Computed values

Within GGA-PBE, La4HfTi3O14 [R-3m] is found to have a hole eff. mass (directional harmonic avg.) of 0.689 m0 and a formation energy referenced to the Fd3̄m phases of La₂Ti₂O₇ and La₂Hf₂O₇ of 2.524 meV per atom. Within GGA-PBE, a sheet of BiSbS3 is found to have a maximum zone-centre phonon frequency ω_max of the modelled cell of 317.6 cm⁻¹ and a mixing energy relative to isostructural Sb₂S₃ and Bi₂S₃ sheets of 7.492 meV per atom. Within HSE, a (010) slab of monoclinic Al2 In1 O6 Sc1 [P2₁/c] (7.7 Å film) is found to have an E_vac − E_CBM of 3.40 eV. Within GGA-PBEsol, a substitutional Bi impurity at the Si site in tetragonal Pt2 Si1 [I4/mmm] (1 in 8) is found to have a cell length a of 3.938 Å, a c-axis lattice parameter of 6.202 Å, an average distance from the impurity site to the 8 nearest atoms of 2.705 Å and a lattice volume change on a per-atom basis of 4.832 %. Experiment gives the (110) surface of ZnS (F-43m) an electron affinity of 3.8 eV ((110) face, photoemission ionisation energy minus band gap). Within WC, a (110) slab of zinc-blende ZnS [F4̄3m] (7.6 Å film) is found to have an E_vac − E_CBM of 3.65 eV. Within PET-MAD-S 1.6 (machine-learned potential), the (110) surface of Li2PtGa [F-43m] (6.3 Å film) is found to have a surface energy of 1.00 J m⁻². Within MACE-MPA-0 (machine-learned potential), neutral interstitial Bi in zinc-blende GaBi [F4̄3m] (32-atom cell, Ga-rich) is found to have a ΔEf of 1.65 eV. A sheet of monoclinic Se4 Ta1 W1 [C2/m] (1 layer) was studied in PBE+D3(BJ), where its work function equals 5.27 eV. Within GGA-PBEsol, monoclinic Al3 Zn2 [C2/m] is found to have a formation enthalpy of 0.02 eV per atom. When CoSi2 (Fm-3m) is measured, the work function is 4.4 eV. A (110) slab of fluorite-type CoSi₂ [Fm3̄m] (3.8 Å film) was studied in GGA-PBE, where its work function equals 4.78 eV. A neutral Cr-site vacancy in cubic Cr2 O4 Zn1 [Fd3̄m] (28-atom cell) was studied in GGA-PBEsol (remark: not the ground state), where its mean outward displacement of first-shell atoms from the defect site equals 0.200 Å and its maximum host-atom displacement equals 0.267 Å. Within MACE-MPA-0+D3(BJ) (machine-learned potential), rhombohedral As1 In5 P2 Sb2 [R3m] is found to have a lowest zone-center optical phonon frequency (negative if imaginary) of 23.39 cm⁻¹. A substitutional Al impurity at the Si site (site 2 of 4) in trigonal ordered Si₀.₅Sn₀.₅ [P3m1] (6.25% Al) was studied in BLYP (remark: doubtful), where its density of states within about 0.4 eV of the Fermi energy equals 0.156 states/eV per atom. Within GGA-PBE, cubic Au1 S1 Ta5 [F4̄3m] is found to have a formation enthalpy of -0.32 eV per atom. A (100) slab of tetragonal ordered Sc₀.₇₅In₀.₂₅N [I4/mmm] (6.8 Å film) was studied in AM05 (remark: doubtful: it includes the strain energy of another functional's geometry), where its surface energy equals 1.19 J m⁻². N substituting for C in Pb2CGe [R3m] (14.3% N) was studied in GGA-PBE, where its density of states within about 0.4 eV of the Fermi energy equals 0.314 states/eV per atom. Within GGA-PBEsol, a neutral As-on-In antisite in cubic As1 In1 Mo6 [Pm3̄] (32-atom cell) is found to have a mean outward displacement of first-shell atoms from the defect site of -0.056 Å and a maximum host-atom displacement of 0.057 Å. Within r²SCAN, a sheet of rhombohedral Sc2 Te3 [R3̄m] (3 layers) is found to have an E_vac − E_CBM of 4.92 eV. Within GGA-PBE, a substitutional Nb impurity at the Ta site in orthorhombic Mg2 Sc1 Ta1 [Pmm2] (25% Nb) is found to have a density of states within about 0.4 eV of the Fermi energy of 0.899 states/eV per atom. Within r²SCAN, a neutral Mg vacancy (site 2 of 2) in Mg2GaAl3O8 [P1] (28-atom cell) is found to have a mean outward displacement of first-shell atoms from the defect site of 0.150 Å and a maximum host-atom displacement of 0.188 Å. A neutral Ge-site vacancy (site 3 of 5) in monoclinic ordered Si₀.₅Ge₂.₅N₄ [Cc] (28-atom cell) was studied in r²SCAN, where its total magnetization of the cell equals 4 μB and its maximum site-projected spin moment equals 0.671 μB. tetragonal Ag2 I1 In1 N2 [I4̄m2] was studied in PET-OMAD-S (machine-learned potential), where its formation enthalpy equals 0.52 eV per atom. A (112̄0) slab of rhombohedral As1 I1 Mg2 [R3m] (6.6 Å film) was studied in HSE06@PBE, where its valence band maximum below the vacuum level equals 5.36 eV. rhombohedral Ag5 Bi1 [R32] was studied in GGA-PBE, where its volume per atom equals 20.0 Å³/atom. Within HSE03, GeSb2Se2Te2 [R3m] (remark: doubtful: the step to a band edge, which was taken from another method's bands, may not hold here) is found to have a computed band-gap energy of 0.59 eV. Within r²SCAN, rhombohedral C3 Ga1 In1 N6 [R3c] is found to have a hole eff. mass (directional harmonic avg.) of 1.926 m0. Within PET-MAD-S 1.6 (machine-learned potential), a neutral In-on-Al antisite in InAlAsSb [R3m] (28-atom cell, from the pure elements) is found to have a ΔEf of 0.06 eV. Within HSE06@PBE, the (010) surface of HfSiO4 [Cmmm] (13.0 Å film) is found to have an E_vac − E_CBM of 5.02 eV. Within GGA-PBEsol, a substitutional Hf impurity at the Ti site in FeB-type TiSi (6.25% Hf) is found to have a cell length a of 6.487 Å, a b-axis lattice constant of 3.628 Å, a c-axis lattice parameter of 4.984 Å, an average distance from the impurity site to the 7 nearest atoms of 2.661 Å and a lattice volume change on a per-atom basis of 1.077 %. A neutral O interstitial in Sn2GeSiO8 [Cmm2] (48-atom cell, from the pure elements) was studied in revTPSS (remark: doubtful: it includes the strain energy of another functional's geometry), where its ΔEf equals 2.60 eV. Experimentally, Li2S (Fm-3m) has a volume of 15.62 Å³/atom (diffraction). antifluorite Li2S [Fm-3m] was studied in GGA-PBE, where its volume per atom equals 15.5 Å³/atom. Within r²SCAN+rVV10, a sheet of NbSnS2Se2 [Cm] (2 layers) is found to have a work function of 5.63 eV.